## hexagonal Fe6PbBi in P-6m2, #187
GGA-PBE results
magnetization M: 1.9 Bohr magnetons per atom

## triiron carbide, film, in (100) orientation,, roughly 8 angstroms thick
GGA-PBE results
magnetization M: 1.6 Bohr magnetons per atom

## hexagonal Mn3Sn in P63/mmc, #194
optB86b-vdW results
magnetization M: 1.3 Bohr magnetons per atom

## orthorhombic Ti2CrN3 in Immm, #71, (0 1 0)-oriented surface, t_film = 6.3 Å
PW91 results
magnetization M: 0.4 Bohr magnetons per atom

## L10 iron platinum in P4/mmm, #123, (1 1 0)-oriented surface, t_film = 3.8 Å
GGA-PBE results
magnetization M: 1.8 Bohr magnetons per atom

## orthorhombic PVO4 in Cmcm, #63
HSEsol results
remark: not the ground state
magnetization M: 0.3 Bohr magnetons per atom

## NiAs-type chromium(II) telluride
WC results
magnetization M: 2.0 Bohr magnetons per atom
measured: saturation moment per atom 1.25 μB

## orthorhombic FePdNi in Imm2, #44, (0 1 0)-oriented surface, t_film = 8.8 Å
GGA-PBEsol results
magnetization M: 1.3 Bohr magnetons per atom

## orthorhombic Fe3Co in Cmmm, #65
GGA-PBEsol results
magnetization M: 2.2 Bohr magnetons per atom
measured: Fe0.75Co0.25 (alloy, Im-3m): saturation moment per atom 2.45 μB (magnetization)

## rhombohedral FeVO3 in R3c, #161
GGA-PBEsol results
remark: doubtful
magnetization M: 0.6 Bohr magnetons per atom
measured: FeVO3 (phase not stated): saturation moment per atom 0.03 μB (4.2 K, at 11 kG, weak net moment, vibrating coil magnetometer)

## Heusler Ni2MnSn in Fm-3m, #225, (1 1 0)-oriented surface, t_film = 6.3 Å
LDA results
magnetization M: 1.1 Bohr magnetons per atom

## hexagonal WCo in P-6m2, #187, (11-20)-oriented surface, t_film = 5.4 Å
RPBE results
magnetization M: 0.3 Bohr magnetons per atom

## CoNiIn2 in P4/mmm, (110) surface, 6.6 Å film
GGA-PBEsol results
magnetization M: 0.1 Bohr magnetons per atom

## Co2Al in P-3m1, (11-20) surface, 4.0 Å film
r²SCAN results
magnetization M: 1.1 Bohr magnetons per atom

## K2NiF4-type Sr2MnO4
r²SCAN results
remark: not the ground state
magnetization M: 0.4 Bohr magnetons per atom

## RhCo in P63/mmc, (10-10) surface, 9.1 Å film
WC results
magnetization M: 1.2 Bohr magnetons per atom

## cubic GeFe2O4 in Fd-3m, #227
GGA-PBEsol results
magnetization M: 1.1 Bohr magnetons per atom

## orthorhombic MnFeSSe in Pmm2, #25
LDA results
remark: doubtful
magnetization M: 0.4 Bohr magnetons per atom

## CoPt, film, in (110) orientation,, roughly 11 angstroms thick
GGA-PBEsol results
magnetization M: 1.1 Bohr magnetons per atom

## CdCl2-type cobaltous chloride, free-standing 2D crystal, 1 monolayer
rev-vdW-DF2 results
magnetization M: 1.0 Bohr magnetons per atom

## B2 iron rhodium in Pm-3m, #221, (1 1 0)-oriented surface, t_film = 6.4 Å
GGA-PBE results
magnetization M: 2.1 Bohr magnetons per atom

## fcc elemental iron in Fm-3m, #225, (0 0 1)-oriented surface, t_film = 14.0 Å
GGA-PBE results
remark: not the ground state
magnetization M: 2.5 Bohr magnetons per atom

## B20 chromium monosilicide, (0 0 1)-oriented surface, t_film = 9.2 Å
LDA results
magnetization M: 0.1 Bohr magnetons per atom

## hexagonal NiFe in P-6m2, #187, (11-20)-oriented surface, t_film = 4.9 Å
RPBE results
magnetization M: 1.8 Bohr magnetons per atom

## tetragonal RhCoAl2 in P4/mmm, #123, (1 1 0)-oriented surface, t_film = 8.3 Å
WC results
magnetization M: 0.1 Bohr magnetons per atom

## TiRuO4, (010) film, about 13 Å thick ({110} on the underlying tetragonal axes), with Se for the outermost O
r²SCAN results
magnetization M: 0.3 Bohr magnetons per atom

## fcc nickel, (0 0 1)-oriented surface, t_film = 10.4 Å
GGA-PBEsol results
magnetization M: 0.6 Bohr magnetons per atom

## rhombohedral CoPd in R-3m, #166, (11-20)-oriented surface, t_film = 5.4 Å
LDA results
magnetization M: 1.1 Bohr magnetons per atom

## orthorhombic FeCo2Pt in Pmmm, #47, (1 1 0)-oriented surface, t_film = 4.2 Å
GGA-PBEsol results
magnetization M: 1.7 Bohr magnetons per atom

## Mo4GaS8 in F-43m, (001) surface, 4.8 Å film
LDA results
magnetization M: 0.0 Bohr magnetons per atom

## orthorhombic VNbO4 in Cmmm, #65
r²SCAN results
magnetization M: 0.3 Bohr magnetons per atom

## hexagonal Co3Si2 in P-6m2, #187, (11-20)-oriented surface, t_film = 3.8 Å
LDA results
magnetization M: 0.3 Bohr magnetons per atom